Compound & Symmetry & Case & observed & Method & Result \\
\hline
monoclinic S4SnTe & P2/m, monoclinic & - & - & HSE06+D3 & calculated minimum direct band gap 1.690 eV \\
orthorhombic Pb5Sn2Te7 & Immm, orthorhombic & Immm order with 48% unlike pairs & - & DFT-r2SCAN & calculated minimum direct band gap 0.695 eV \\
monoclinic ordered In0.4Ga0.6P & Cm, monoclinic & on the lattice of In2Ga3As5 & In0.4Ga0.6P (alloy, F-43m): optical gap = 1.85 eV (approximate, 3.5-4 nm film made by ion implantation on GaP(111), optical absorption) & DFT-PBEsol & calculated minimum direct band gap 0.355 eV \\
monoclinic ordered InBr0.8I0.2 & C2/m, monoclinic & +1.2% shear strain between [001] and [010] & - & DFT-HSE06 & calculated minimum direct band gap 1.788 eV \\
Mg2Zn3SSe4 & R3m & - & - & DFT-r2SCAN & calculated minimum direct band gap 2.269 eV \\
trigonal CaF6LuNa & P3, trigonal & - & - & DD-r²SCANH & calculated minimum direct band gap 12.65 eV \\
monoclinic silicon(IV) fluoride (SiF4) & C2/c, monoclinic & +1% biaxial strain in the (001) plane & - & DD-r²SCANH & calculated minimum direct band gap 15.51 eV \\
rhombohedral ordered Ca0.5Sr0.5InCl3 & R3, rhombohedral & - & - & DFT-HSE06 & calculated minimum direct band gap 4.716 eV \\
monoclinic C12H4Cl4S4 & P21/c, monoclinic & at 4 GPa & - & mTASK & calculated minimum direct band gap 3.039 eV \\
CIn4Cl6O & R3m & at 1 GPa & - & GW (G₀W₀@HSE06) & calculated minimum direct band gap 3.716 eV \\
trigonal La2LuO6Y & P-3m1, trigonal & - & - & PBE0-1/3 & calculated minimum direct band gap 5.128 eV; median optical excitation energy 11.46 eV \\
monoclinic ordered NbReS3.5Te0.5 & Pm, monoclinic & +1.5% uniaxial strain along [010] & - & HISS & calculated minimum direct band gap 1.615 eV; hole effective mass (harmonic mean over directions) 0.942 mₑ \\
åkermanite (dicalcium magnesium disilicate) & - & - & - & DFT-HSE06 & calculated minimum direct band gap 6.745 eV \\
tetragonal zinc monoselenide (ZnSe) & P42/mnm, tetragonal & - & ZnSe (F-43m): band gap = 2.7 eV (bulk) & DFT-r2SCAN & calculated minimum direct band gap 2.004 eV \\
rhombohedral BaBiO6ScSr & R3, rhombohedral & - & - & DD-r²SCANH & calculated minimum direct band gap 4.407 eV \\
monoclinic C6H14N4O6 & P21/c, monoclinic & +4.5% biaxial strain in the (100) plane & - & r²SCAN+D4 & calculated minimum direct band gap 3.582 eV \\
Hg3PbS2Se2 & Cmm2 & - & - & DFT (LDA) & calculated minimum direct band gap 0.670 eV \\
Al5Ga2P6As & R3m & at 3 GPa & - & DFT-HSE06 & calculated minimum direct band gap 2.906 eV \\
tetragonal lanthanum strontium aluminate (SrLaAlO4) & I4mm, tetragonal & - & - & DFT (LDA) & calculated minimum direct band gap 3.175 eV \\
monoclinic Au2O3Si & P21/m, monoclinic & - & - & HSE06+D3(BJ) & calculated minimum direct band gap 2.279 eV \\
orthorhombic ordered SnSe0.5Te0.5 & Pmn21, orthorhombic & +2.4% uniaxial strain along [100] & - & r²SCANh & calculated minimum direct band gap 1.225 eV \\
CdS & Cmcm & - & CdS (hexagonal, P63mc): band gap = 2.53 eV & DFT-HSE06 & calculated minimum direct band gap 2.025 eV \\
CsKNb2O6 & Amm2 & on the lattice of RbKNb2O6 & - & rSCAN & calculated minimum direct band gap 3.223 eV \\
NaLiZnS2 & P3m1 & - & NaLiZnS2 (alloy, P-3m1): band gap = 3.41 eV (UV-Vis transmission) & DFT-r2SCAN & calculated minimum direct band gap 2.473 eV \\